[DFT (PBEsol)] orthorhombic NaCoF3 (Cmcm): spin polarisation near the Fermi level = -100 %, largest on-site spin moment = 2.547 μB [experimental value: NaCoF3 (Pnma): ordered moment 2.89 μB (for Co, 4 K, powder neutron diffraction)]
[DFT-LDA] WFe2B3 (Cmcm) (remark: doubtful: it includes the strain energy of another functional's geometry): formation energy per atom = -0.40 eV per atom
[DFT-LDA] tetragonal SrCaTi2O6 (I-42m), (001)-plane biaxial strain: +0.8% (remark: doubtful): harmonic mean of the directional hole effective masses = 1.876 m0
[MACE-MPA-0 (machine-learned potential)] tetragonal ZrSnTe (P4/nmm), using the ZrGeTe cell parameters: softest optical mode frequency at q = 0 (negative if unstable) = 98.44 cm^-1
[LAK] cubic PbSnHfTiO6 (F-43m): electron effective mass = 0.87 m0
[DFT (PBEsol)] monoclinic Nb2W5 (C2/m), (010)-plane biaxial strain: -0.5%: DOS near EF (about ±0.2 eV) = 0.421 states/eV per atom, E(ε) − E(0) = 1.300 meV atom⁻¹, mean in-plane stress σ∥ (positive = tensile) = -2.356 GPa
[EAM (force field)] monoclinic TaW2Mo3 (Pm), uniaxial [100] strain of +1.5%: E(ε) − E(0) = 3.449 meV atom⁻¹, axial stress under uniaxial loading (tensile positive) = 4.523 GPa
[PET-MAD-S 1.6 (machine-learned potential)] SnGeS2 (R-3m) (remark: without LO-TO splitting): highest-frequency Γ mode without LO–TO splitting = 224 cm^-1
[DFT-LDA] Pd2Au2In3Sn (Amm2), -1.2% uniaxial strain along [001]: V/N = 18.9 Å³/atom
[revPBE] orthorhombic MgSiSb2 (Pna21) (remark: doubtful: it includes the strain energy of another functional's geometry): formation energy per atom = -0.06 eV per atom
[MACE-MPA-0 (machine-learned potential)] Na2Mn2AsP (P4mm) (remark: not the ground state; without LO-TO splitting): highest-frequency Γ mode without LO–TO splitting = 308 cm^-1
[DFT (PBEsol)] rock-salt AgBr (Fm-3m), started as P21/m: V/N = 22.8 Å³/atom [experimental value: volume 24.07 Å³/atom (diffraction)]